DFT results

Q: What does r2SCAN+rVV10 give for tetragonal ordered W0.5Mo0.5Si0.25Ge1.75 [I4mm] (remark: doubtful: it includes the strain energy of another functional's geometry)?
A: The excess enthalpy over a mechanical mixture of P4/mmm WMoGe4 and P4/mmm WMoSi4 is 13.79 meV/atom.

Task: estimate the PBEsol result for orthorhombic W2IrPt [Cmmm].
Answer: volume 15 Å3/atom

Q: What does MACE-MPA-0 (machine-learned potential) give for tetragonal SnC [P42/mnm] (+0.5% strain applied along the [001] axis)?
A: The E_strained − E_unstrained is 0.190 meV/atom and the uniaxial stress (+ tensile, − compressive) is 0.706 GPa.

Task: estimate the WC result for tetragonal ZrTiCuIn [P4mm] (remark: doubtful).
Answer: mean Fermi velocity ⟨v_F⟩ 2.545 10⁵ m/s

Q: What does r2SCAN+D3(BJ) give for monoclinic CsRbScInO4 [P2/m] (lattice parameters set to CsRbTlInO4 values) (remark: without LO-TO splitting)?
A: The highest-frequency Γ mode without LO–TO splitting is 475 cm⁻¹.

Q: What does r2SCAN give for monoclinic Ca3WO6 [P21/c]?
A: The cell length a is 5.527 Å, the cell parameter along the b axis is 5.814 Å, the lattice parameter c is 9.692 Å, the density ρ is 5.175 g/cm^3, the average nearest-neighbor distance ⟨d_NN⟩ is 2.037 Å and the angle β between the conventional lattice vectors a and c is 124.5 deg.
When it is measured, a = 5.54, b = 5.79 Å (powder XRD, on the paper's own axes).

Q: What does bond-order (force field) give for rhombohedral ordered CdSe0.6Te0.4 [R3m] (+1.5% strain along the [0001] axis, no transverse cell relaxation) (remark: without LO-TO splitting)?
A: The highest-frequency Γ mode without LO–TO splitting is 213 cm⁻¹.

Q: What does LDA give for tetragonal Cs2MoOF5 [I4mm] (-2.4% equibiaxial strain in (001))?
A: The net magnetic moment μ is 0.1 μB per atom.

Q: What does r2SCAN+D3(BJ)-ATM give for orthorhombic NbWSbP [Imm2]?
A: The volume is 18 Å3/atom.

Task: estimate the HSE06 result for monoclinic SiO2 [P21/c].
Answer: computed band gap 7.4 eV
Measurements on SiO2 (amorphous) find a band gap of 8.9 eV (approximate).

Q: What does HSE06+D3 give for tetragonal HgF [I4/mmm] (P = 2 GPa)?
A: The cell length a is 3.627 Å, the lattice parameter c is 10.99 Å, the density ρ is 10.08 g/cm^3 and the change in cell volume is -5.763 %.
As measured, HgF (I4/mmm) at ambient pressure has a = 3.673, c = 10.884 Å and a density of 8.73 g/cm³.

Task: estimate the r2SCAN result for trigonal ordered In1.5Ga0.5BAs3 [P3m1].
Answer: volume 22 Å3/atom

Task: estimate the r2SCAN+D3(BJ) result for Sn3Pt2S8Se2 [P3m1] (-1.5% uniaxial strain along [11-20], other dimensions held) (remark: without LO-TO splitting).
Answer: highest-frequency Γ mode without LO–TO splitting 370 cm⁻¹

Q: What does r2SCAN give for monoclinic CsH2PO3S [Cm]?
A: The volume is 17 Å3/atom.

Task: estimate the r2SCAN result for Ru4Ni2AlIn5 [I4/mmm].
Answer: density ρ 10.01 g/cm^3, average nearest-neighbor distance ⟨d_NN⟩ 2.712 Å, cell length a 4.488 Å, lattice parameter c 18.48 Å and ⟨d_NN⟩ (Ru site, 14-fold coordination) 2.903 Å

Q: What does mBEEF give for tetragonal ScPtPd2 [P4/mmm] (P = 5 GPa)?
A: The DOS near E_F (about ±0.2 eV) is 0.697 states/eV per atom and the mean Fermi velocity ⟨v_F⟩ is 3.866 10⁵ m/s.

Task: estimate the HSEsol result for trigonal Ga3N2As [P3m1] (+1% equibiaxial strain in (10-10)).
Answer: volume 14 Å3/atom

Q: What does r2SCAN+SOC give for Zr5Zn [P-62m]?
A: The volume is 22 Å3/atom.

Task: estimate the r2SCAN+D4+SOC result for tetragonal ordered Mg0.4Hg0.2Zn0.4Se [I-4m2] (P = 0.5 GPa).
Answer: volume 25 Å3/atom

Task: estimate the MACE-MPA-0 (machine-learned potential) result for cubic ordered Zr0.5Hf0.5Zn2 [F-43m] (lattice parameters set to ZrTiZn4 values).
Answer: wavenumber of the lowest-lying optical phonon at the Brillouin zone centre (negative if imaginary) 104.0 cm⁻¹

Q: What does WC give for MgSe2 [I4/mcm]?
A: The DOS near E_F (about ±0.2 eV) is 0.098 states/eV per atom.

Task: estimate the HSE06 result for orthorhombic RuWO5 [Amm2] (remark: doubtful: it includes the strain energy of another functional's geometry).
Answer: formation energy per atom -1.5 eV/atom

Task: estimate the HSE06 result for orthorhombic TaW4Mo [Cmm2] (remark: doubtful: it includes the strain energy of another functional's geometry).
Answer: formation energy per atom 0.0 eV/atom

Q: What does r2SCAN give for akimotoite (MgSiO3) [R-3]?
A: The cell length a is 4.730 Å, the lattice parameter c is 13.54 Å, the density ρ is 3.813 g/cm^3, the average nearest-neighbor distance ⟨d_NN⟩ is 1.810 Å, the shortest center-to-vertex distance in the Si coordination polyhedron is 1.764 Å and the largest Si–ligand distance in the first coordination shell is 1.830 Å.
In the lab, it shows a = 4.729, c = 13.561 Å (single crystal, single-crystal X-ray diffraction) and a density of 3.795 g/cm³ (ilmenite structure, 298 K).